Calculated properties

Calculations on cristobalite-type BAsO4 (No. 82) with r²SCAN yield a bulk modulus of 58 GPa. In the lab, it shows a bulk modulus of 49 GPa (powder, high-pressure X-ray diffraction).
With HSE06, we obtain for BiBr3 (R-3c) a calculated least direct gap of 2.50 eV.
Calculations on the (301) surface plane of Ti-Pd-Pb compound TiPdPb (No. 62) with PBEsol yield a work function of 4.14 eV.
With phonons at Γ and the response to a field (r2SCAN+rVV10), we obtain for vysotskite (PdS) (P42/m) (temperature: 600, bands: hse06, carriers: electrons, doping: 19) a static permittivity, as AMSET was given it of 20.7 and a polar phonon's effective energy of 17 meV.
Calculations on the (010) surface plane of platinum titanium oxide (Pt2TiO6) (No. 31) with r2SCAN+U yield an ionization potential of 6.57 eV.
With r²SCAN, we obtain for the (11-22) surface of Ca2SiO3(CN2) (P-62m) a surface energy of 0.84 J/m².
With r²SCAN, we obtain for lithium titanium nitride (LiTi3N4) (No. 65) (spin-orbit: if heavy) a phonon-limited resistivity at 300 K along the best direction in r2SCAN, with any correction for spin-orbit coupling of 20.90 μΩ cm, a ratio of the highest to the lowest resistivity by direction in r2SCAN, with any correction for spin-orbit coupling of 1.05, a phonon-limited resistivity at 77 K by Ziman's formula in r2SCAN, with any correction for spin-orbit coupling of 1.26 μΩ cm, a rise of the phonon-limited resistivity with temperature at 300 K of 0.479 % per K, a Drude lifetime of the electrons at 300 K in r2SCAN, with any correction for spin-orbit coupling of 10.4 fs and a plasma energy in r2SCAN, with any correction for spin-orbit coupling of 4.68 eV.
With Boltzmann equation in PET-MAD, on a structure that the potential relaxed and DFT didn't, we obtain for silver bismuth sulfide (AgBiS2) (No. 15) (temperature: 300) a share of the lattice thermal conductivity that is tunnelling between modes at 300 K by the Boltzmann equation in a learned potential of 45.74 %, a share of the heat-carrying phonons' scattering that is by four-phonon collisions at 300 K by the Boltzmann equation in a learned potential of 23.4 %, a free path beyond which half of the heat is carried at 300 K by the Boltzmann equation in a learned potential of 3.8 nm, a lattice thermal conductivity along a at 300 K by the Boltzmann equation in a learned potential of 0.51 W/(m K), a lattice thermal conductivity along b at 300 K by the Boltzmann equation in a learned potential of 0.60 W/(m K) and a lattice thermal conductivity along c at 300 K by the Boltzmann equation in a learned potential of 0.67 W/(m K). Experiment gives AgBiS2 (alloy, Fm-3m) a thermal conductivity of 0.68 W/(m K) (298 K, less the electrons' part).
With r²SCAN, we obtain for magnesium zirconium nitride (MgZr2N3) (No. 65) a least plasma energy over polarisations of 4.86 eV, a ratio of the second-greatest to the greatest of the three principal plasma energies of 0.90, a share of sunlight that a flat surface absorbs of 49 %, a transmittance of daylight through a film 200 nm thick of 9 %, a plasmonic quality −ε1/ε2 at 555 nm of 0.00 and a reflectance at 555 nm of 11 %.
Calculations on Hf5Al6C9 (P-3m1) with r²SCAN yield a shear modulus of 169 GPa and a Young's modulus of 399 GPa.
Calculations on Be4SiAs (No. 65) with r2SCAN, with independent particles yield a film's extinction coefficient k at 365 nm of 2.10 and a film's refractive index n at 365 nm of 4.64.
Calculations on the Tb-Re compound TbRe2 (No. 194) with r²SCAN yield a shear modulus of 46 GPa and a Young's modulus of 129 GPa.